NbPd3 [P63/mmc] / GGA-PBEsol / volume 15.0 Å³ per atom [experimental value: NbPd3 (I4/mmm): volume = 14.90 Å³/atom (diffraction)]
Pa<sub>2</sub>Cd<sub>2</sub>O<sub>7</sub> [Fd-3m] / r2SCAN+rVV10 / volume 15.3 Å³ per atom
HgMg<sub>3</sub>O<sub>2</sub>F<sub>4</sub> [Ibca] / HSE / volume 12.4 Å³ per atom
Zn<sub>2</sub>NiCa [Cmcm] / r²SCAN / volume 17.9 Å³ per atom
OsGe<sub>2</sub> [C2/m] / r2SCAN+rVV10 / volume 15.6 Å³ per atom
ZrMgO<sub>3</sub> [R-3] / r²SCAN / volume 11.6 Å³ per atom
Mn<sub>4</sub>MgN<sub>5</sub> [P1] / r²SCAN / volume 11.1 Å³ per atom
Hf3ReOsHg2 [Cmcm] / r²SCAN / volume 19.2 Å³ per atom
AlOsFeNb [F-43m] / r²SCAN / volume 13.9 Å³ per atom
CNAS (NbAl<sub>3</sub>Ca<sub>3</sub>Si<sub>2</sub>O<sub>14</sub>) / HSE / volume 11.9 Å³ per atom
Ho<sub>3</sub>AcO<sub>12</sub>H<sub>12</sub> [Cm] / r²SCAN / volume 9.1 Å³ per atom
MgSrO<sub>2</sub> [Pnma] / r²SCAN / volume 13.2 Å³ per atom
SiTeO<sub>5</sub> [C2/c] / r²SCAN / volume 12.4 Å³ per atom
Rh2PdGa4 [P4/mmm] / BEEF-vdW / volume 16.1 Å³ per atom
Co<sub>7</sub>Sc<sub>4</sub>Sb<sub>4</sub> [P-43m] / r²SCAN / volume 15.5 Å³ per atom
CsZr<sub>14</sub>Ga<sub>4</sub>Si<sub>8</sub>Bi<sub>2</sub> [Immm] / r²SCAN / volume 20.3 Å³ per atom